We ran PBE on Na [Im-3m] and found that its DOS within ~0.2 eV of E_F is 0.457 states/eV per atom, its mean carrier speed at the Fermi energy is 10.74 10⁵ m/s, its polarization-averaged intraband plasma energy is 6.045 eV and its ρ × λ (directional average) is 13.95 10⁻¹⁶ Ω m². In the lab, Na (Im-3m) shows a plasma energy of 5.7 eV (Drude fit to optical data).

When hexagonal sodium antimonide [P6_3/mmc, hexagonal] (+1% biaxial strain in the (0001) plane) is calculated with r2SCAN, the perpendicular strain ε_⊥ along the (0001) normal is -0.121 %.

When GeSi5 [I-4m2, tetragonal] is calculated with PET-OMAD-S (machine-learned potential), the volume is 20 Å³ per atom.

We ran PBE on fluorite CdF2 [Fm-3m] (-3% uniaxial strain along [001]) and found that its strain energy is 5.885 meV per atom and its uniaxial normal stress (compression negative) is -4.115 GPa.

We ran r2SCAN on Pb2MgWO6 [Fm-3m] and found that its volume is 13 Å³ per atom. As measured, Pb2MgWO6 (Pnma) has a volume of 12.88 Å³/atom (diffraction).

We ran rigid-ion Morse (force field) on akimotoite (magnesium metasilicate) [R-3, rhombohedral] and found that its volume is 9 Å³ per atom. When it is measured, the volume is 8.75 Å³/atom (diffraction).

When KScO2 [R-3m, rhombohedral] is calculated with LDA, the volume is 13 Å³ per atom.

When Zr2RuB [P6_3/mmc, hexagonal] is calculated with r2SCAN, the formation enthalpy is -0.3 eV/atom.